When InGa3Te4 [P3m1] is calculated with PET-OMat-S+D3(BJ) (machine-learned potential), the c44 is 12.13 GPa and the polycrystalline Poisson's ratio ν (Hill average) is 0.248.

When a 2D form of ordered GaSe0.5S0.5 is calculated with r²SCAN+D3(BJ) (remark: doubtful), the orientationally averaged effective hole mass (harmonic average) is 3.778 m_0.

We ran PET-OMat-S (machine-learned potential) on AlBAsSb [Pmm2, no. 25] and found that its volume is 21 Å³/atom.

We ran PET-OMat-S (machine-learned potential) on B2 ScCd [Pm-3m] and found that its volume is 22 Å³/atom.

When Li7NbO6 [R3] (+2% biaxial strain in the (0001) plane) is calculated with PBEsol, the volume is 9 Å³/atom.

We ran PBE on ordered PdNiSi0.5Ge1.5 [Pm, no. 6] and found that its lattice constant a is 5.646 angstrom, its lattice parameter b is 3.470 angstrom, its c-axis lattice parameter is 6.051 angstrom, its D_calc is 8.071 g cm⁻³, its ⟨dNN⟩ is 2.395 angstrom and its conventional unit cell angle β is 90.34 deg.

We ran PBEsol on B2 LiMg and found that its density of electronic states g(E) within roughly 0.2 eV on either side of the Fermi level is 0.415 states/eV per atom, its average electron speed at the Fermi level is 9.187 10⁵ m/s, its Voigt–Reuss–Hill shear modulus is 17.23 GPa, its Hill-averaged Young's modulus is 42.40 GPa, its c11 is 36.51 GPa and its c12 is 21.05 GPa.

We ran PBE+rVV10L on TaGaBa2O6 [P4/mmm, no. 123] (biaxially strained by -1.2% in the (100) plane) and found that its volume is 13 Å³/atom.

We ran LDA on W2TaTi [P4/mmm, no. 123] and found that its density of electronic states g(E) within roughly 0.2 eV on either side of the Fermi level is 1.159 states/eV per atom and its average electron speed at the Fermi level is 5.060 10⁵ m/s.

We ran r2SCAN on CdK4P2 [R-3m, no. 166] (uniaxial [11-20] strain of -1.6%) (remark: without LO-TO splitting) and found that its top zone-centre optical mode is 344 cm-1. As measured, unstrained CdK4P2 (R-3m) has a highest zone-centre phonon of 355 cm⁻¹ (powder, far-infrared absorption).

When a 2D form of InSe (uniaxial strain εxx = +4%, x ∥ shortest lattice vector) is calculated with rSCAN, the VBM depth below vacuum is 5.6 eV.

When MoOF2 [P4/mmm, no. 123] (P = 3 GPa) is calculated with LDA (remark: doubtful), the lattice constant a is 3.948 angstrom, the c-axis lattice parameter is 3.710 angstrom, the ⟨dNN⟩ is 1.915 angstrom and the mean bond length between the Mo site and its 6 nearest neighbours is 1.935 angstrom.